Simulation summary

With HSE, we obtain for the (010) facet of Ba$_{2}$Sn (No. 62) (11.1 Å film) a calculated E$_{g}$ of 0.48 eV.

Calculations on the (11$\bar{2}$0) facet of CdHgS$_{2}$ (No. 156) (8.3 Å film) with GGA-PBEsol yield a calculated E$_{g}$ of 1.36 eV.

With DFT-LDA, we obtain for SrHfO3 (Pnma) a calculated E$_{g}$ of 4.09 eV. Measurements on SrHfO3 (Pnma) find a band gap of 6.1 eV (film, spectroscopic ellipsometry).

Calculations on Pb$_{3}$SSe$_{2}$ (No. 71) with HSE yield a calculated E$_{g}$ of 0.87 eV.

With HSEsol, we obtain for the (110) facet of zinc-blende InP (No. 216) (6.2 Å film) a calculated E$_{g}$ of 1.10 eV. Experimentally, bulk InP (zinc blende, F-43m) has a band gap of 1.34 eV (300 K).

Calculations on a 2D sheet of CuTe$_{2}$Cl with HSE yield a calculated E$_{g}$ of 1.82 eV.

With LAK, we obtain for Al3Pb (Pm-3m) a calculated E$_{g}$ of 0.00 eV.

Calculations on CdAlInTe4 (I-4) with PBE0 yield a calculated E$_{g}$ of 2.52 eV.

With HSEsol, we obtain for MgSnO$_{3}$ (No. 155) a calculated E$_{g}$ of 3.58 eV. Experimentally, MgSnO3 (phase not stated) has an optical gap of 3.38 eV (film, direct allowed, spray-deposited from 1:1 Mg:Sn solution, annealed at 500 C, Tauc plot).

Calculations on Bi4P4Te3S3 (P2/m) with GGA-PBEsol yield a calculated E$_{g}$ of 0.00 eV.

Calculations on SrPtGe3 (I4mm) with GGA-PBEsol yield a calculated E$_{g}$ of 0.00 eV. Experiment gives it a band gap of 0 eV (BaNiSn3 type, a metal, no gap).

With HSE06+D3(BJ), we obtain for the (110) facet of Li$_{4}$SrN$_{2}$ (No. 141) (5.4 Å film) (remark: doubtful: the step to a band edge, which was taken from another method's bands, may not hold here) a calculated E$_{g}$ of 0.15 eV.

Calculations on the (101) surface of Zr2Al (I4/mcm) (12.7 Å film) with r²SCAN yield a calculated E$_{g}$ of 0.00 eV. Experiment gives bulk Zr2Al (phase not stated) a band gap of 0 eV (metallic, no gap).

Calculations on the (100) surface of BaTeS2 (P-421m) (3.6 Å film) with HSE06@PBE yield a calculated E$_{g}$ of 1.78 eV.

With GGA-PBE, we obtain for the (010) surface of Sc3InN4 (P21/m) (6.5 Å film) a calculated E$_{g}$ of 0.93 eV.

With DFT-LDA, we obtain for the (10$\bar{1}$0) facet of 4H-SiC (10.7 Å film, hydrogen-capped) a calculated E$_{g}$ of 2.50 eV. When bulk SiC (4H, P63mc) is measured, the band gap is 3.23 eV (indirect).